Computed values

## HfVTiN3 in P-3m1, P-3m1 ordered phase, 0% dissimilar pairs
PET-OMat-S (machine-learned potential) results
E − E(P3m1 ordering): 10.45 meV/atom

## antifluorite Li2Se in Fm-3m
DFT-PBEsol results
electron effective mass m*: 0.37 m_e

## GaAlAsSb in P3m1, +3.6% shear strain between [1-100] and [0001]
DFT-PBEsol results
mean nearest-neighbour distance: 2.518 Å
shortest Sb–X distance (X in the first shell): 2.601 Å
longest Sb–neighbour distance in the first coordination sphere: 2.647 Å

## Ta2NbTiSi4 in Pmm2
LAK results
remark: doubtful: it includes the strain energy of another functional's geometry
formation energy per atom: -0.26 eV per atom

## zinc-blende GaN in F-43m, -2.4% biaxial strain in the (110) plane
HSE06@PBE results
calculated band gap Eg: 3.16 eV
observed: unstrained GaN (zincblende, F-43m): band gap 3.3 eV (0 K)

## CsKMgS2 in P-4m2
PET-OMAD-S (machine-learned potential) results
elastic constant C44: 8.61 GPa
polycrystalline Poisson's ratio ν (Hill average): 0.352

## TiYAl2O6 in P-3m1, +2.25% shear, axes [1-100] and [0001]
PET-OMat-S (machine-learned potential) results
strain energy: 2.052 meV/atom
shear stress τ: 2.664 GPa

## clinopyroxene MgGeO3 in C2/c, at a pressure of 6 GPa
DFT-PBE results
electron effective mass m*: 0.36 m_e

## TaP in P-6m2
PET-OMat-S (machine-learned potential) results
formation energy per atom: -0.92 eV per atom

## Bi5SbSe4Te5 in Cm
SevenNet-l3i5+D3(BJ) (machine-learned potential) results
cell volume per atom: 30.9 Å³/atom

## ScPbPBr2 in P-6m2
GLLB-SC results
remark: doubtful
directional harmonic mean hole mass ⟨1/mh*⟩⁻¹: 1.329 m_e

## La3MnNi3 in Cmcm
DFT-PBE results
maximum spin magnetic moment on a single atom: 3.350 Bohr magnetons

## MoReTe4 in P-6m2
DFT (LDA) results
average DOS within approximately ±0.2 eV of the Fermi level: 0.655 states/eV per atom
maximum spin magnetic moment on a single atom: 0.001 Bohr magnetons

## SnCdO2 in P4mm, at a pressure of 2 GPa
rev-vdW-DF2 results
remark: doubtful: the average over energy may be far from the value at the Fermi level itself, and can even change the other way
average DOS within approximately ±0.4 eV of the Fermi level: 0.307 states/eV per atom

## cubic perovskite BaTiO3
DFT-PBEsol results
lattice parameter along the a axis: 3.984 Å
mass per unit volume: 6.122 g/cm^3
mean nearest-neighbour distance: 2.157 Å
observed: a = 4.031 Å (cubic), density 6.02 g/cm³ (cubic)

## Pb2ZrTiO6 in Pmm2, (010)-plane biaxial strain: +1.2%
DFT-PBE results
calculated band gap Eg: 2.43 eV

## FeCo3PtNi3 in Pmm2
DFT-PBEsol results
longest Co–neighbour distance in the first coordination sphere: 2.579 Å

## B3 BeS, -1% [001] uniaxial strain
PBEsol+D3(BJ)-ATM results
static εr: 7.1

## Na2InMnF8 in Cmcm
DFT-r2SCAN results
maximum spin magnetic moment on a single atom: 3.740 Bohr magnetons

## Mo3SnS8 in Pmm2, (010)-plane biaxial strain: +1.2%
GFN1-xTB (tight binding) results
remark: doubtful: it relaxed to a cell whose proportions differ from the given one's by over 8%
calculated band gap Eg: 0.00 eV

## ZnSnN2 in R3m
PET-MAD-S 1.6+D3(BJ) (machine-learned potential) results
lowest ω_opt(Γ) (< 0 if imaginary): 96.28 cm-1

## Cd2SeTe in R3m
PET-OMAD-S (machine-learned potential) results
cell volume per atom: 31.1 Å³/atom

## KLiBi2O6 in R32
revPBE results
calculated lowest direct band-gap energy E_dir: 0.298 eV

## super-Cmcm InSb
DFT-PBEsol results
cell volume per atom: 27.0 Å³/atom
observed: InSb (F-43m): volume 33.85 Å³/atom (diffraction)

## Mg2CdSnO4 in Pm
GW (G0W0@PBEsol) results
calculated band gap Eg: 1.50 eV

## Sc3InN4 in C2/m, at a pressure of 1.5 GPa
DFT-PBE results
lattice parameter along the a axis: 10.65 Å
lattice parameter b: 3.231 Å
unit-cell parameter c: 5.577 Å
mass per unit volume: 5.368 g/cm^3
mean nearest-neighbour distance: 2.238 Å
shortest Sc–X distance (X in the first shell): 2.216 Å

## SrTiO3 in R3m
DFT-PBEsol results
mass per unit volume: 5.153 g/cm^3
mean nearest-neighbour distance: 2.063 Å
lattice parameter along the a axis: 5.507 Å
unit-cell parameter c: 6.753 Å
Sr-site bond length averaged over the 12 nearest neighbours: 2.755 Å
observed: SrTiO3 (perovskite, Pm-3m): density 5.12 g/cm³ (from unit-cell volume)

## CaTiO3 in P4mm
HSEsol results
calculated band gap Eg: 3.69 eV
observed: CaTiO3 (Pnma): band gap 3.2 eV (powder, 295 K, UV-vis absorption)

## BaCaTi2O6 in Imm2, (100)-plane biaxial strain: -1%
DFT-PBEsol results
longest O–neighbour distance in the first coordination sphere: 1.959 Å
out-of-plane strain ε⊥ for the (100) orientation: -0.173 %

## HfO2 in Pbcn, at 6 GPa
MACE-MPA-0 (machine-learned potential) results
cell volume per atom: 12.0 Å³/atom
observed: HfO2 (P21/c) at ambient pressure: volume 11.53 Å³/atom (diffraction)

## beta1-Ni3Si
DFT-PBEsol results
mass per unit volume: 8.178 g/cm^3
mean nearest-neighbour distance: 2.447 Å
lattice parameter along the a axis: 3.461 Å
Si-site bond length averaged over the 12 nearest neighbours: 2.447 Å
observed: density 7.9 g/cm³ (cubic), a = 3.504 Å (Cu3Au type)

## NaNbS2 in P63/mmc, (10-10)-plane biaxial strain: -2.4%
HSE06@PBE results
calculated band gap Eg: 1.05 eV